Computed values

compound & symmetry & case & experimental value & theory & remark & result \\
\hline
Ir$_{3}$Au & R$\bar{3}$m & - & - & hybrid DFT (HSE06) & - & DOS within ~0.2 eV of E$_{F}$ 0.694 states/eV per atom; mean carrier speed at the Fermi energy 6.646 10⁵ m/s \\
HfZrC & P3m1 & - & - & WC & - & DOS within ~0.2 eV of E$_{F}$ 0.690 states/eV per atom; mean carrier speed at the Fermi energy 3.017 10⁵ m/s \\
CuInAl3GaO8 & R3m & -1.5% biaxial strain in the (0001) plane, other dimensions held & - & DFT (r2SCAN) & without LO-TO splitting & ω$_{max}$(Γ) 813 cm⁻¹ \\
SrTiGe & P4/nmm & at the lattice parameters of SrMnGe & - & DFT (PBEsol) & - & DOS within ~0.2 eV of E$_{F}$ 1.149 states/eV per atom; DOS spin polarization near E$_{F}$ -15.72 %; maximum local spin moment 0.476 μ_B \\
Mn$_{2}$B$_{2}$Si & Cmmm & (001) biaxial strain, ε = -2.4% & - & hybrid DFT (HSE06) & without LO-TO splitting & ω$_{max}$(Γ) 1032 cm⁻¹ \\
InPO4 & F-43m & - & InPO4 (Cmcm): volume 11.75 Å³/atom (diffraction) & hybrid DFT (HSE06) & - & mean atomic volume 22 Å^3/atom \\
MgHgS$_{2}$ & Pmc2$_{1}$ & - & - & PET-OMAD-S (machine-learned potential) & - & mean atomic volume 24 Å^3/atom \\
PbAg$_{2}$Se$_{2}$ & P$\bar{3}$m1 & - & - & PET-MAD-S 1.6 (machine-learned potential) & - & elastic stiffness constant C$_{44}$ 19.99 GPa; Voigt-Reuss-Hill Poisson ratio ν$_{VRH}$ 0.362; v$_{L}$ (polycrystal) 3.066 km/s; transverse wave speed c$_{T}$ in a polycrystalline solid 1.426 km/s; Debye temperature from elastic constants 164.0 K \\
LaCuNiGe$_{2}$ & I$\bar{4}$m2 & - & - & DFT (PBEsol) & - & lowest zone-centre optic mode frequency (negative when imaginary) 49.00 cm⁻¹; ρ$_{ph}$(300 K) in the ab plane 20.37 uOhm cm; c-axis ρ$_{e}$-ph at 300 K 11.18 uOhm cm; electron-phonon interaction constant lambda 0.349; electron mean free path (EMFP) at 300 K 8.509 nm \\
ZrTiW2N2 & Amm2 & - & - & hybrid DFT (HSE06) & - & DOS within ~0.2 eV of E$_{F}$ 0.532 states/eV per atom \\
LiNbO3-type magnesium metasilicate & - & - & MgSiO3 (clinoenstatite): refractive index 1.66 (at 589 nm, single listed index) & HSE06+BSE & - & refractive index at 589 nm including excitonic effects 1.861 \\
RbKCaSnO4 & P2/m & +3% biaxial strain in the (001) plane & - & DFT (r2SCAN) & doubtful: two programs disagree under PBEsol & ΔE vs. the undeformed cell 16.82 meV/atom \\
KAsF$_{4}$ & C2 & (001) biaxial strain, ε = +1.5% & - & r2SCAN+D3(BJ)-ATM & - & lowest zone-centre optic mode frequency (negative when imaginary) 96.90 cm⁻¹; ⟨ε$_{∞}$⟩ 2.151; directionally averaged long-wavelength refractive index 1.466 \\
ZrSi$_{4}$C$_{5}$ & P3m1 & - & - & DFT (r2SCAN) & - & mean atomic volume 11 Å^3/atom \\
SrGaSb & P3m1 & - & - & DFT (r2SCAN) & - & calculated E$_{gap}$ 0.3 eV \\
FrCdI$_{2}$Cl & P4/mmm & - & - & optPBE-vdW & - & mean atomic volume 40 Å^3/atom \\
ScHf$_{2}$N$_{3}$ & P$\bar{3}$m1 & - & - & hybrid DFT (HSE06) & without LO-TO splitting & ω$_{max}$(Γ) 544 cm⁻¹ \\
PbGe & C2/m & at a pressure of 2 GPa & - & DFT (PBEsol) & without LO-TO splitting & ω$_{max}$(Γ) 260 cm⁻¹ \\
Li4TiSnO6 & C2/m & - & - & DFT (r2SCAN) & - & calculated E$_{gap}$ 3.0 eV \\
LaRu$_{2}$SiAs & I4mm & +1% (001) biaxial strain, out-of-plane dimension fixed & - & hybrid DFT (HSE06) & - & DOS within ~0.2 eV of E$_{F}$ 0.327 states/eV per atom \\
NiBi2 & C2/m & - & - & SG4 & - & mean atomic volume 23 Å^3/atom \\
BeCd3Te4 & Amm2 & - & - & DFT (r2SCAN) & - & static dielectric constant 11 \\
KBaSeI & P4/mmm & - & - & DFT (PBEsol) & - & directionally averaged long-wavelength refractive index 2.076; signed birefringence (n$_{ε}$ − n$_{ω}$) -0.110 \\
V$_{5}$Ge & Cmmm & - & - & DFT (LDA) & doubtful: it includes the strain energy of another functional's geometry & formation enthalpy -0.2 eV per atom \\